* Cs2KOCl (P4/mmm): DFT (PBEsol) formation energy from the elements -1.4 eV/atom
* CaB2Se4 (Cccm), on the lattice of CaB2S4: DFT (PBEsol) (remark: without LO-TO splitting) highest phonon wavenumber at q = 0 (without LO–TO splitting) 756 cm⁻¹
* tetragonal Ga2PtSiSr (I4mm), on the lattice of SrPtAl2Si: DFT (PBEsol) room-temperature resistivity 18 μΩ-cm
* hexagonal ordered In0.25Al0.75S (P6_3mc): rVV10 (remark: without LO-TO splitting) highest phonon wavenumber at q = 0 (without LO–TO splitting) 467 cm⁻¹
* monoclinic Na2Pb2Se3 (C2/m): BLYP formation energy from the elements -0.9 eV/atom
* orthorhombic Cd2HfO4 (Cmmm): DFT (PBEsol) (remark: doubtful) directional harmonic mean hole mass ⟨1/mh*⟩⁻¹ 1.710 m0
* cubic FeNbO6Sr2 (Fm-3m): HSE06 hybrid DFT (remark: not the ground state) ρ 5.583 g/cc
* In2PdNi (P4/mmm), +6.75% shear strain between [001] and [100]: HSEsol (remark: without LO-TO splitting) highest phonon wavenumber at q = 0 (without LO–TO splitting) 218 cm⁻¹
* tetragonal LaMg6Zr (P4/mmm): DFT-LDA formation energy from the elements 0.0 eV/atom
* rhombohedral Al2Ga3NP4 (R3m): MACE-MPA-0 (machine-learned potential) bulk modulus 88 GPa
* Al2PAs (P21/m), on the lattice of Ga2PAs: GAM calculated bandgap energy 0.8 eV
* rhombohedral Al2BaBi2O7 (R32), -0.75% biaxial strain in the (0001) plane: MACE-MPA-0 (machine-learned potential) (remark: without LO-TO splitting) highest phonon wavenumber at q = 0 (without LO–TO splitting) 865 cm⁻¹
* rhombohedral ordered Ga0.6Al0.4As0.8Sb0.2 (R3m): r2SCANh average volume per atom 24 Å³/atom
* monoclinic Hg3STe2 (Cc): DFT-LDA maximum zone-centre vibrational frequency of the computational cell 261.1 cm⁻¹
* trigonal O6PtSrTe (P312), -4.5% biaxial strain in the (0001) plane: DFT-LDA strain energy 50.51 meV atom⁻¹, mean in-plane stress (negative in compression) -13.25 GPa
* trigonal CsSbSn (P3m1): HSE06 hybrid DFT calculated bandgap energy 0.4 eV
* kotulskite (PdTe) (P63/mmc): PET-MAD-S 1.6 (machine-learned potential) lowest ω_opt(Γ) (< 0 if imaginary) 61.89 cm⁻¹
* tetragonal CuW5 (P4/mmm): DFT (PBEsol) formation energy from the elements 0.2 eV/atom
* VGeO4 (I-4), -3% uniaxial strain along [001]: HISS average volume per atom 18 Å³/atom
* rhombohedral Br6CrCu2 (R-3): DFT-LDA calculated bandgap energy 0.0 eV
* orthorhombic Al2Ga4N3P3 (C222): r2SCAN meta-GGA a 4.975 Å, lattice parameter b 14.87 Å, cell parameter along the c axis 4.942 Å, ρ 4.248 g/cc, mean nearest-neighbour distance 2.075 Å
* tetragonal C5Ti4 (I4/m): SCAN density of electronic states g(E) within roughly 0.2 eV on either side of the Fermi level 0.346 states/eV per atom
* Mg2Pd3As (R-3m): PBEsol+SOC density of electronic states g(E) within roughly 0.2 eV on either side of the Fermi level 0.518 states/eV per atom
* CaIrO3-type GeMgO3: r2SCAN+D3(BJ)-ATM (remark: without LO-TO splitting) highest phonon wavenumber at q = 0 (without LO–TO splitting) 760 cm⁻¹; vs experimental value: GeMgO3 (R-3): highest zone-centre phonon = 719 cm⁻¹ (powder, 293 K, Raman spectroscopy)
* Hf2ZrS3Se3 (P3m1), at 0.5 GPa: rVV10 (remark: without LO-TO splitting) highest phonon wavenumber at q = 0 (without LO–TO splitting) 312 cm⁻¹
* hexagonal B2Nb4SnTe (P-6m2): r2SCAN+SOC density of electronic states g(E) within roughly 0.2 eV on either side of the Fermi level 0.378 states/eV per atom
* triclinic ordered PtI0.75Br1.25 (P1): LC-ωPBE (remark: doubtful: it includes the strain energy of another functional's geometry) mixing energy relative to PtI2 and PtBr2 in the P21/c structure 12.77 meV atom⁻¹
* rhombohedral PbZrO3 (R3m): r2SCAN+rVV10 average volume per atom 15 Å³/atom; vs experimental value: PbZrO3 (Pbam): volume = 14.27 Å³/atom (100 K, diffraction)
* triclinic ordered MgAu2Se2.5S1.5 (P1): DFT (PBEsol) electron effective mass 0.66 m0
* triclinic AlCCl4CuO (P-1): rVV10 (remark: without LO-TO splitting) highest phonon wavenumber at q = 0 (without LO–TO splitting) 2078 cm⁻¹
* rhombohedral AsCsTe2 (R3m): PBEsol+D3(BJ) average volume per atom 33 Å³/atom
* rhombohedral Cd2Pb3SeTe4 (R-3m): MACE-MPA-0 (machine-learned potential) polycrystalline shear modulus in the Voigt-Reuss-Hill approximation 15.84 GPa, isotropic Young's modulus in the Voigt–Reuss–Hill (VRH) scheme 42.25 GPa, C11 61.77 GPa, C12 34.17 GPa, C13 31.37 GPa, C33 63.78 GPa